Crystal, Symmetry, System, Method, Remark, Calculated smallest direct gap [eV], lab value
ScAlN2, P4/mmm, +1.6% biaxial strain in the (110) plane, DFT-PBEsol, -, 0.572, -
Cs2TlBiBr6, #225, (001) in-plane biaxial strain of -1.6%, DFT-PBE, -, 1.553, -
tetragonal lead titanate, -, under 8 GPa, hybrid DFT (HSE06), -, 3.132, -
LuGaO3, #194, (11-20) in-plane biaxial strain of -2.4%, DFT-PBE, doubtful, 2.987, -
YLuSi2O7, #5, -, HSE06@PBE, -, 6.796, -
hafnium oxide, #137, "(001) in-plane biaxial strain of +2%, no out-of-plane cell relaxation", GW (G₀W₀@PBE), -, 5.865, "unstrained HfO2 (monoclinic, P21/c): smallest direct gap 5.61 eV (powder, 300 K, diffuse reflectance)"
Sr2ScBiO6, #123, -, DFT (r2SCAN), doubtful: the gap is so narrow that the bands may be crossed or inverted, 0.145, -
PbZn5SeTe5, #156, -, HSE06@PBE, -, 0.969, -
MgZnGe2O6, #146, "uniaxial ε_[0001] = +1.6%, ε_⊥ = 0", HSE06@PBE, -, 4.808, -
CdZnSnO4, #74, -, DFT (r2SCAN), -, 0.791, -
Bi3Se4Br, C2/m, -1.6% uniaxial strain along [010], BLYP+D3(BJ), -, 1.171, -
Ga4TeSe2S, #156, -, PBE0@PBE, -, 1.974, -